{"formula": "Nb4MoGe3", "sg": "I4/mcm", "xc": "DFT-r2SCAN", "a [Å]": 10.12, "lattice constant c [Å]": 5.096, "ρ_calc [g/cm³]": 8.729, "mean nearest-neighbour distance [Å]": 2.647, "min. internuclear distance [Å]": 2.548}
{"formula": "In7As2Sb5", "sg": "C2/m", "case": "substitutional Ge impurity at the As site (Ge_As), 1 in 6", "xc": "DFT-r2SCAN", "a [Å]": 7.201, "cell parameter along the b axis [Å]": 4.172, "lattice constant c [Å]": 25.00, "mean dopant-site bond length (CN = 6) [Å]": 2.873, "relative change in mean atomic volume [%]": 0.072}
{"formula": "Ag2VAsO6", "sg": "P-1", "xc": "DFT-PBEsol", "a [Å]": 6.323, "cell parameter along the b axis [Å]": 6.405, "lattice constant c [Å]": 7.191}
{"formula": "barium orthotitanate (Ba2TiO4)", "sg": "P2_1/c", "case": "substitutional Fe impurity at the Ti site (Fe_Ti), 1 in 4", "xc": "DFT-HSE06", "a [Å]": 6.162, "cell parameter along the b axis [Å]": 7.664, "lattice constant c [Å]": 11.76, "mean dopant-site bond length (CN = 4) [Å]": 1.776, "relative change in mean atomic volume [%]": -1.034}
{"formula": "HfSn2SiO8", "sg": "Immm", "xc": "DFT-PBEsol", "a [Å]": 6.164, "cell parameter along the b axis [Å]": 6.540, "lattice constant c [Å]": 6.645, "ρ_calc [g/cm³]": 7.091, "mean nearest-neighbour distance [Å]": 1.910, "mean nearest-neighbour (NN) distance of tin for a coordination number of 6 [Å]": 2.063}
{"formula": "Hg3Zn3SeTe5", "sg": "Pm", "case": "Li substituting for Hg (site 2 of 3), 1 in 6", "xc": "DFT-r2SCAN", "a [Å]": 6.220, "cell parameter along the b axis [Å]": 4.397, "lattice constant c [Å]": 13.23, "mean dopant-site bond length (CN = 4) [Å]": 2.673, "relative change in mean atomic volume [%]": -1.975}
{"formula": "ScSeCl", "sg": "Pmmn", "xc": "HSE06+D3", "a [Å]": 3.749, "cell parameter along the b axis [Å]": 5.354, "lattice constant c [Å]": 7.582, "ρ_calc [g/cm³]": 3.478, "mean nearest-neighbour distance [Å]": 2.565, "average interlayer spacing [Å]": 7.582}
{"formula": "Mg5NbO6", "sg": "C2/m", "xc": "DFT-r2SCAN", "a [Å]": 5.250, "cell parameter along the b axis [Å]": 9.063, "lattice constant c [Å]": 5.223, "ρ_calc [g/cm³]": 4.411, "mean nearest-neighbour distance [Å]": 2.071, "lattice parameter β (conventional cell) [°]": 109.9}
{"formula": "RbKPb2I6", "sg": "R3", "case": "Se substituting for I (site 1 of 2), 1 in 18", "xc": "DFT-r2SCAN", "a [Å]": 8.678, "lattice constant c [Å]": 21.70, "mean dopant-site bond length (CN = 4) [Å]": 3.172, "relative change in mean atomic volume [%]": -1.966}
{"formula": "CsPbCl2Br", "sg": "Cmmm", "case": "substitutional Au impurity at the Pb site (Au_Pb), 1 in 6", "xc": "DFT-r2SCAN", "a [Å]": 10.82, "cell parameter along the b axis [Å]": 10.86, "lattice constant c [Å]": 6.082, "mean dopant-site bond length (CN = 6) [Å]": 2.722, "relative change in mean atomic volume [%]": -3.075}
{"formula": "InGaAlSb3", "sg": "Pm", "xc": "DFT-r2SCAN", "a [Å]": 7.701, "cell parameter along the b axis [Å]": 4.447, "lattice constant c [Å]": 10.90}
{"formula": "diiron silicide (Fe2Si)", "sg": "P-3m1", "case": "substitutional Ti impurity at the Fe site (Ti_Fe) (next to 2 Fe and 6 Si), 1 in 24", "xc": "DFT-PBEsol", "a [Å]": 3.911, "lattice constant c [Å]": 4.804, "mean dopant-site bond length (CN = 8) [Å]": 2.518, "relative change in mean atomic volume [%]": 2.052}
{"formula": "Rh4CuAl3", "sg": "Pmmm", "xc": "DFT-r2SCAN", "a [Å]": 2.970, "cell parameter along the b axis [Å]": 4.192, "lattice constant c [Å]": 8.383}
{"formula": "La5NS4", "sg": "C2/m", "case": "substitutional Gd impurity at the La site (Gd_La) (site 2 of 3), 1 in 15", "xc": "DFT-PBEsol", "a [Å]": 6.847, "cell parameter along the b axis [Å]": 3.955, "lattice constant c [Å]": 16.99, "mean dopant-site bond length (CN = 6) [Å]": 2.688, "relative change in mean atomic volume [%]": -0.995}
{"formula": "BaCo2Ge2", "sg": "I4/mmm", "measured": "a = 4.086, c = 11.779 Å (X-ray diffraction)", "xc": "DFT-PBEsol", "a [Å]": 3.962, "lattice constant c [Å]": 11.98, "ρ_calc [g/cm³]": 7.074, "mean nearest-neighbour distance [Å]": 2.509, "min. internuclear distance [Å]": 2.300}
{"formula": "Pb4AsI5", "sg": "P-1", "xc": "DFT-r2SCAN", "a [Å]": 4.533, "cell parameter along the b axis [Å]": 9.103, "lattice constant c [Å]": 10.29}